## As6 Ga7 P1 in #146
r2SCAN meta-GGA results
electron band mass: 0.06 m_0

## As1 Ga4 Sb3 in #156
DFT (PBE) results
atomic volume: 28.4 Å^3/atom

## MgZnO2 in Cm, +1.5% biaxial strain in the (001) plane
PBE+D3(BJ) results
electron band mass: 0.26 m_0

## Ni2 Pd1 Pt1 in #12
SevenNet-l3i5 (machine-learned potential) results
formation energy per atom: 0.01 eV atom⁻¹

## S1 Se1 W1, two-dimensional crystal
HSE06@PBE results
theoretical smallest direct gap: 2.264 eV

## Ir1 Os1 S4 in #10, at 0.5 GPa
rVV10 results
average DOS within approximately ±0.2 eV of the Fermi level: 0.898 states/eV per atom

## Se2 Ta1, two-dimensional crystal
DFT (PBEsol) results
electron work function: 4.70 eV

## Br1 Cl1 Pd1 in #9, +2% uniaxial strain along [100]
rev-vdW-DF2 results
directional harmonic mean hole mass ⟨1/mh*⟩⁻¹: 1.888 m_0
strain energy per atom: 0.532 meV per atom
axial stress under uniaxial loading (tensile positive): 0.445 GPa

## SnBiSbTe4, sheet, +2% uniaxial strain in its plane, at right angles to a shortest lattice vector
DFT-LDA results
valence band maximum below the vacuum level: 5.30 eV

## Ag1 As1 Ba1 in #194, -0.75% uniaxial strain along [0001]
TPSS results
theoretical band-gap energy: 0.00 eV

## Ge1 Pd2 Si1 in #51
PET-OMat-S (machine-learned potential) results
bulk modulus B0: 135 GPa

## Zr2V3W4Mo in Cmm2, +1% uniaxial strain along [010]
r2SCAN meta-GGA results
theoretical band-gap energy: 0.00 eV

## bcc Ni
DFT (PBE) results
crystallographic density Dx: 8.881 g cm⁻³
average nearest-neighbour interatomic distance: 2.425 Å
a-axis lattice constant: 2.800 Å
⟨d⟩ from the Ni site to its 8 NNs: 2.425 Å
experiment: Ni (Im-3m): a = 2.82 Å (film, 3.5 nm, grazing-angle XRD); Ni (cubic, Fm-3m): density = 8.9 g/cm³ (293 K)

## Cu3 Ni3 Sn2 in #38, +2.4% biaxial strain in the (100) plane
MACE-MPA-0 (machine-learned potential) results
atomic volume: 14.0 Å^3/atom

## In1 N2 Sc1 in #156
DFT-LDA results
remark: doubtful
directional harmonic mean hole mass ⟨1/mh*⟩⁻¹: 0.589 m_0

## K2Hg3Ge2S8 in C2, +1.5% uniaxial strain along [100]
DFT (PBEsol) results
first-shell S bond distance (max.): 2.437 Å
avg. transverse strain εT: -0.566 %

## rock-salt CsCl in #225, +1% uniaxial strain along [111]
CHGNet 0.3.0 (machine-learned potential) results
atomic volume: 45.3 Å^3/atom
experiment: unstrained CsCl (Fm-3m): volume = 43.24 Å³/atom (diffraction)

## B2 Cd2 O5 in #2, +0.5% biaxial strain in the (010) plane
PBE+D3 results
remark: doubtful
directional harmonic mean hole mass ⟨1/mh*⟩⁻¹: 3.930 m_0

## Ba1 O6 Pb1 Sn2 in #38
SevenNet-l3i5 (machine-learned potential) results
atomic volume: 14.5 Å^3/atom

## ZrSSe in P-3m1, at 2 GPa
rev-vdW-DF2 results
a-axis lattice constant: 3.668 Å
length of lattice vector c: 11.60 Å
crystallographic density Dx: 4.969 g cm⁻³
average nearest-neighbour interatomic distance: 2.618 Å
⟨d⟩ from the Zr site to its 6 NNs: 2.618 Å

## As1 Ba2 Nb1 O6 in #123
MACE-MPA-0 (machine-learned potential) results
G_VRH: 62.80 GPa
E_VRH: 159.4 GPa
C11: 229.1 GPa
C12: 72.10 GPa
C13: 75.61 GPa
C33: 150.5 GPa

## triple perovskite Ba3CoTa2O9
DFT (PBEsol) results
theoretical band-gap energy: 0.00 eV

## Hf1 N3 W2 in #164
SCAN results
average DOS within approximately ±0.2 eV of the Fermi level: 0.389 states/eV per atom

## monoclinic BaBiO3 in #12, -1.2% biaxial strain in the (010) plane
r2SCAN meta-GGA results
first-shell O bond distance (max.): 2.294 Å
(010) out-of-plane strain: 0.983 %

## MgTa2O6 in P42/mnm
revPBE results
electron band mass: 1.68 m_0

## Al2 C3 Nb5 in #166, +2.25% biaxial strain in the (0001) plane
DFT (PBEsol) results
average DOS within approximately ±0.2 eV of the Fermi level: 0.358 states/eV per atom
mean in-plane stress (negative in compression): 7.631 GPa

## Bi1 Li6 O6 Rb1 in #166, on the lattice of KLi6BiO6
mBJ results
electron band mass: 0.64 m_0

## BeCdSi2P4 in I-4, at 4 GPa
DFT (PBE) results
remark: without LO-TO splitting
top zone-centre optical mode: 544 cm^-1

## Sc2GeSiO7 in Cm
DFT (PBEsol) results
static k value: 11.7

## Co2Ag2Al3 in Cm
TPSS results
average DOS within approximately ±0.2 eV of the Fermi level: 0.479 states/eV per atom

## GeSi3 in C2/m, -0.75% uniaxial strain along [100]
DFT (PBE) results
atomic volume: 21.2 Å^3/atom

## O4 Si1 Ti1 in #65
MACE-MPA-0 (machine-learned potential) results
bulk modulus B0: 248 GPa